Calculated properties

lanthanum iron oxide (LaFeO3) (space group Pm-3m) was studied in LDA, where its elastic stiffness constant C44 equals 96.46 GPa, its largest single-site spin moment (m_max) equals 2.068 μ_B, its Voigt-Reuss-Hill Poisson ratio ν_VRH equals 0.303, its longitudinal wave speed c_L in a polycrystal equals 6.812 km/s, its polycrystalline shear wave velocity equals 3.619 km/s and its Θ_D (elastic) equals 547.3 K. Experiment gives LaFeO3 (orthorhombic perovskite, Pnma) an ordered moment of 4.6 μB (for Fe).
Within PBE, a sheet of InSb (space group P4/nmm) (3 layers) (remark: doubtful: the k-mesh, or the interpolation on it, may be too coarse) is found to have an electronic DOS in a window of about ±0.2 eV centered on the Fermi energy of 0.267 states/eV per atom.
Within PBEsol, a neutral Te interstitial in GeSb2Te4 (space group R-3m) (28-atom cell, from the pure elements) is found to have an E_f of 1.95 eV.
Within PBE, indium orthotantalate (InTaO4) (space group Cmcm) is found to have an E_f of -2.22 eV per atom.
Within r2SCAN, the (11-20) surface of Si3C (space group P3m1) (10.1 Å film) is found to have an electronic DOS in a window of about ±0.2 eV centered on the Fermi energy of 0.106 states/eV per atom.
Within PBE, a neutral H_i center in ordered Na0.5Li0.5C (space group C2) (vs. pure elements, 24 atoms/cell) is found to have an E_f of 2.13 eV.
Within LDA, the SrPtGe3 (100) surface (space group I4mm) (film thickness 6.7 Å) is found to have an electronic DOS in a window of about ±0.2 eV centered on the Fermi energy of 0.490 states/eV per atom.
Within PBE, Li4CdP2 (space group R-3m) is found to have a hole effective mass (harmonic mean over directions) of 0.644 m_e, a G_VRH of 17.13 GPa, an aggregate Young's modulus Y (VRH) of 43.93 GPa, an elastic stiffness constant C11 of 71.98 GPa and an elastic stiffness constant C12 of 11.03 GPa.
Within PBE, a neutral V_Pd center in PdNiAs (space group P31m) (vs. pure elements, 27 atoms/cell) is found to have an E_f of 0.30 eV.
Within PBE, the (10-10) surface of CoZn (space group P63/mmc) (6.8 Å film) is found to have an electron work function of 4.48 eV.
Within HSE06@PBE, the (11-20) surface of ferroelectric LiNbO3 (space group R3c) (7.8 Å film) is found to have an electron affinity χ of 3.43 eV. Experimentally, LiNbO3 (R3c) has an electron affinity of 1.5 eV.
A neutral Ti-on-Si antisite (site 1 of 2) in NbTi3Si4 (space group Pmmm) (32-atom cell, from the pure elements) was studied in PBE, where its E_f equals 0.49 eV.
the InAl2As3 (010) surface (space group Imm2) (film thickness 6.2 Å) was studied in HSEsol, where its computed minimum direct energy gap equals 1.310 eV.
Within r2SCAN, a S_O center in α-silver gallate (space group R-3m) (1 of 14 replaced) is found to have an energy of substitution of 2.92 eV.
Within PBE, a neutral Fe-on-Pt antisite in Fe6PtNi (space group Fm-3m) (32-atom cell) is found to have an electronic DOS in a window of about ±0.4 eV centered on the Fermi energy of 1.152 states/eV per atom, a spin polarization near the Fermi level of -54.84 %, a M_tot per cell of 69.51 μ_B and a largest single-site spin moment (m_max) of 2.649 μ_B.
Within PET-MAD-S 1.6 (machine-learned potential), BaSrMgWO6 (space group F-43m) is found to have a G_VRH of 87.68 GPa and an aggregate Young's modulus Y (VRH) of 216.0 GPa.